Calculated properties

* KAg3VSe4 (#215): r²SCAN+rVV10 mean Bader basin volume V_Bader of K 23.8 Å³, mean Bader basin volume V_Bader of Ag 25.2 Å³, mean Bader basin volume V_Bader of V 11.1 Å³, mean Bader basin volume V_Bader of Se 35.5 Å³
* FeV3O8 (#2): r²SCAN+U average Fe Bader charge 1.97 e, average V Bader charge 2.27 e, average O Bader charge -1.10 e
* Ni2Pt2GeSi (#99): r²SCAN CIELAB lightness 76, CIELAB a* 1, CIELAB b* 5, colour coordinate C* (CIELAB) 5
* TaFe2 (P63/mmc): r²SCAN (remark: metallic, and in good metals electrons carry most of the heat) K/μ 1.88, longitudinal elastic wave velocity (vl) 5.26 km s⁻¹, speed of sound (transverse waves) 2.93 km s⁻¹, mean sound speed 3.27 km s⁻¹, Debye temperature θD 408 K, minimum lattice thermal conductivity κ_min 1.1 W/m·K
* La2Rh3CuAl4 (#115): r²SCAN mean atomic volume 18.9 Å³/atom
* C9H11BO4 (#2): r²SCAN+rVV10 C44 16.6 GPa, C55 11.7 GPa, C66 9.3 GPa, C14 0.5 GPa, C15 4.1 GPa, C16 2.2 GPa
* Y5SnTe5 (#12): r²SCAN+rVV10 volume-normalised absorption cross-section of a small spherical particle in water over 400–700 nm 10 μm²/μm³, volume-normalised absorption cross-section of a small spherical particle in water over 700–1350 nm 5.0 μm²/μm³
* Hf2Pt2SnGe (Pm): r²SCAN electron mass parallel to the b-axis 0.86 m_0, electron effective mass along an axis tilted 3 degrees from [10−1] 0.88 m_0, electron effective mass along an axis tilted 3 degrees from [101] 0.91 m_0
* Ni5(PO4)2(P2O7)2 (#14): r²SCAN+U shear modulus 39.9 GPa, elastic modulus 99.1 GPa, Poisson's ratio ν 0.24, ρ_calc 3.40 g/cm3, bulk modulus of elasticity 62.5 GPa, universal elastic anisotropy index 0.28
* CdPo (#216): r²SCAN+rVV10 mean atomic volume 37.7 Å³/atom; vs observed: volume = 37.01 Å³/atom (diffraction)
* Am2MoN4 (#70): r²SCAN m(Am) 5.43 Bohr magnetons, m(Mo) 0.09 Bohr magnetons, m(N) -0.11 Bohr magnetons
* Fr2TlF5 (P4/mmm): r²SCAN shifted to the HSE06 gap no(589 nm) 1.54, refractive index along the c axis at 589 nm 1.53
* C17H11LaO11 (#2): r²SCAN+rVV10 bulk elastic modulus 22 GPa
* KLaGeS4 (#4): r²SCAN+rVV10 shifted to the HSE06 gap 589 nm index of refraction with vibration direction nearly normal to (001) 2.24, b-axis refractive index at 589 nm 2.30, n (λ = 589 nm, E at 6° to a) 2.34
* Ni8SbAs2 (#12): r²SCAN formation energy from the elements -0.16 eV per atom
* Ta3Nb3Rh2 (#25): r²SCAN shear modulus 106 GPa, elastic modulus 275 GPa, Poisson's ratio ν 0.30, ρ_calc 12.5 g/cm3, bulk modulus of elasticity 226 GPa, universal elastic anisotropy index 0.63
* Ba3GeP4 (#62): r²SCAN+rVV10 per-atom electron population of the occupied Ba(5p) states 6.0, band center ε_5p − E_VBM of occupied Ba states -12.94 eV, per-atom electron population of the occupied Ge(4s) states 1.3, band center ε_4s − E_VBM of occupied Ge states -9.14 eV, per-atom electron population of the occupied Ge(4p) states 2.5, per-atom electron population of the occupied P(3p) states 4.3
* NH4Au(SCN)2 (#15): r²SCAN+rVV10 me* 1.10 m_0
* KNaLiPS4 (#82): HSE06 calculated E_gap 3.81 eV
* Mg2RhGa6 (#164): r²SCAN Re εr at 633 nm wavelength -7.8, imaginary part of the dielectric function at 633 nm 26
* Ba3ScIr2O9 (P-3m1): r²SCAN formation energy from the elements -2.36 eV per atom
* C12H12CuN8 (P-1): r²SCAN+rVV10 depth of the other spin channel's band edge below the valence band maximum 0.00 eV, conduction band edge splitting ΔEc between spin channels 0.34 eV
* Ti3GeO8 (#21): r²SCAN average Ti Bader charge 2.37 e, average Ge Bader charge 2.58 e, average O Bader charge -1.21 e
* Nb4VRh5 (#123): r²SCAN mean atomic volume 15.2 Å³/atom
* Ti3Ni2Rh (P2/m): r²SCAN dNN(Ti–Ni) 2.53 Å, dNN(Ti–Rh) 2.65 Å
* Mo2Rh5Pt5 (#12): r²SCAN formation energy from the elements -0.25 eV per atom
* CdZnSe2 (#62): r²SCAN+rVV10 electric field gradient Vzz at Cd 14.4 ×10²¹ V/m², Cd-site field-gradient asymmetry parameter 0.45, electric field gradient Vzz at Zn -1.02 ×10²¹ V/m², Zn-site field-gradient asymmetry parameter 0.62, abs(CQ) for Zn 3.00 MHz, Zn NQR frequency ν_NQR (highest line) 0.846 MHz
* Y2AuZn3Ga4 (#115): r²SCAN unscreened plasma frequency 4.97 eV, rms electron group velocity at EF 7.91 ×10⁵ m/s, product of electrical resistivity ρ and carrier mean free path λ 16.4 ×10⁻¹⁶ Ω m², plasma frequency along the direction where it is lowest 4.58 eV, largest principal value of ωp 5.15 eV, resistivity–mean free path product along the best axis 15.0 ×10⁻¹⁶ Ω m²
* Gd3ZnAlS7 (#173): r²SCAN mean atomic volume 21.4 Å³/atom
* CdMnPtO6 (P-31c): HSE06 calculated minimum direct band gap 0.33 eV
* MgRuB4 (#55): r²SCAN CIELAB lightness 72, CIELAB a* -2, CIELAB b* 6, colour coordinate C* (CIELAB) 7
* Fr2Cd2Te2S (C2/m): r²SCAN+rVV10 electron density-of-states effective mass 0.23 m_0, conduction band effective density of states Nc at 300 K 2.8e+18 per cm³, E_CB2 − E_CB1 0.70 eV, hole eff. mass 0.91 m_0, valence-band density-of-states effective mass 1.3 m_0, VB effective density of states at 300 K 3.7e+19 per cm³